First-principles data

r²SCAN gives YTa3O6 in P-62m a formation energy of -3.0 eV/atom.

r2SCAN+rVV10, quasi-harmonic to first order predicts that BiLiSe2 in P-3m1 has a mean linear thermal expansion at 300 K by r2SCAN of 29.4 10⁻⁶/K, a mean Grüneisen parameter at 300 K by r2SCAN of 2.11 and a thermal pressure coefficient at 300 K by r2SCAN of 3.48 MPa/K.

DD-RSH-CAM with spin-orbit coupling gives ordered W0.5Mo0.5Se2 in P-6m2 a theoretical excess of the least direct gap over the band gap by DD-RSH-CAM of 0.18 eV.

r²SCAN predicts that the (331) facet of AlNiTa in F-43m (spin polarization neglected) (remark: may be polar) has a surface energy of 2.6 J/m2.

r2SCAN+rVV10 gives TiNF in Pmmn a density of 3.94 g/cm³, an energy above competing phases of 60 meV/atom and a cohesive energy of 6.05 eV/atom.

rev-vdW-DF2 gives Ca2SbI in R3m a density of 3.92 g/cm³ and an energy above competing phases of 80 meV/atom.

Ziman's formula (on r2SCAN's electron-phonon coupling, with PBEsol's spin-orbit correction) predicts that Zr5Sn3O in P63/mcm (spin-orbit: if heavy) has a rise of the phonon-limited resistivity with temperature at 300 K in r2SCAN, with any correction for spin-orbit coupling of 0.366 % per K.

harmonic phonons in HSE06 (as a correction to r2SCAN's) predicts that cubic Be3N2 has a lowest optical phonon at Γ (negative if imaginary) by HSE06 of 398 cm⁻¹, a highest phonon at Γ without the LO shift by HSE06 of 1015 cm⁻¹, a lowest frequency by HSE06 among the waves that double the primitive cell (negative if imaginary) of 230 cm⁻¹, a most imaginary phonon (negative, or 0 if there is none) by HSE06 of 0 cm⁻¹, a top of the phonon spectrum by HSE06 of 1081 cm⁻¹ and a mean phonon frequency by HSE06 of 642 cm⁻¹.

Meep, on r2SCAN predicts that Ta2W3Si10 in I4/mmm has a wire-grid extinction ratio at 365 nm of 57.0 dB.

r²SCAN gives V3MoC4 in P63/mmc a shear modulus of 216 GPa and a Young's modulus of 530 GPa.

Boltzmann equation in r2SCAN predicts that Cd5OS4 in I-4m2 has a mean lattice thermal conductivity at 300 K by the Boltzmann equation in r2SCAN of 5.89 W/(m K), a lattice thermal conductivity in its worst direction at 300 K by the Boltzmann equation in r2SCAN of 4.33 W/(m K), a ratio of the best direction's lattice thermal conductivity to the worst's at 300 K by the Boltzmann equation in r2SCAN of 1.54, a mean width of the phonons, as a share of their frequency, at 300 K by the Boltzmann equation in r2SCAN of 1.27 % and a share of the lattice thermal conductivity that is tunnelling between modes at 300 K by the Boltzmann equation in r2SCAN of 2.04 %.

r2SCAN+U predicts that the (001) facet of V3Nb4TiO10 in C2/c has a surface energy of 1.6 J/m2.

r2SCAN+rVV10 predicts that Nb3TiAg8Sr3O13 in P4/n has a least plasma energy over polarisations of 0.01 eV, a ratio of the second-greatest to the greatest of the three principal plasma energies of 1, a share of sunlight that a flat surface absorbs of 52 %, a transmittance of daylight through a film 10 nm thick of 54 %, a plasmonic quality −ε1/ε2 at 633 nm of 0.13 and a reflectance at 633 nm of 51 %.

HSE gives stishovite (SiO2) a theoretical least direct gap of 7.77 eV and a density of 4.29 g/cm³. Experimentally, SiO2 (P42/mnm) has an optical gap of 8.75 eV (single crystal, 290 K, optical absorption threshold) and a density of 4.29 g/cm³ (stishovite, quenched, zero pressure).

r²SCAN gives Al4Mg2Ca3Si4As2 in C2/m a magnetic moment of 0.0 μB/atom.

r²SCAN predicts that rock salt BiSc in Fm-3m has a formation energy of -0.8 eV/atom.